Calculated properties

Rh2O3 (space group R-3c), (0001) surface, 7.0 Å film | DFT (PBE) | surface energy per unit area 1.19 J m⁻²
Sc3AlN4 (space group Pmmm), neutral V_{Al}, +0.75% biaxial strain in the (100) plane (cubic {110}), 32-atom supercell | DFT (PBEsol) (remark: doubtful) | net spin magnetisation per cell 0.471 μ_B | maximum spin magnetic moment on a single atom 0.041 μ_B
Hf2Ta2NbC5 (space group C2/m) | r2SCAN meta-GGA | density of states within about 0.4 eV of the Fermi energy 0.276 states/eV per atom
SnSe2O6 (space group P2_1/c) | SevenNet-0 (machine-learned potential) | mean atomic volume 16.1 Å^3/atom
TaMo3S6Se2 (space group Pm), neutral V_{S} (site 5 of 6), 24-atom supercell | PBE+D3(BJ) | average displacement of first-nearest-neighbor atoms away from the defect site -0.017 Å | largest displacement of a host atom 0.062 Å
Fe2Pt3Ni3 (space group Pmm2), neutral Pt-on-Fe antisite (site 2 of 2), 32-atom cell, from the pure elements | SevenNet-0 (machine-learned potential) | defect formation enthalpy ΔHf 0.51 eV
Pt8Ge3Si5 (space group Pm), neutral N_{i}, 32-atom supercell | r2SCAN meta-GGA | density of states within about 0.4 eV of the Fermi energy 0.242 states/eV per atom
Ta2VC3 (space group I4/mmm) | DFT (PBEsol) | bulk modulus B 328 GPa
Al2PAs (space group Pm) | DFT (PBE) | shear modulus (VRH average) 43.14 GPa | Young's modulus (Voigt–Reuss–Hill average) 108.5 GPa | Poisson's ratio (Voigt–Reuss–Hill average) 0.258 | empirically predicted hardness HV 6.514 GPa
2H-moly disulfide, Fe_{Mo}, 1 in every 8 substituted | DFT-LDA | net spin magnetisation per cell 2 μ_B | maximum spin magnetic moment on a single atom 1.658 μ_B
tetragonal GeS2 (space group I-42d) | DFT (PBEsol) | crystal density 3.242 g cm⁻³ | avg. NN distance rNN 2.229 Å | lattice constant a 5.576 Å | cell length c 9.011 Å | average distance from S to its 2 nearest neighbors 2.229 Å; vs observed: a = 5.48, c = 9.143 Å (diffraction); GeS2 (phase not stated): density = 2.94 g/cm³ (287 K)
YGa2 (space group P6/mmm), Sn_{Ga}, doped with 6.25% tin | optB86b-vdW | density of states within about 0.4 eV of the Fermi energy 0.422 states/eV per atom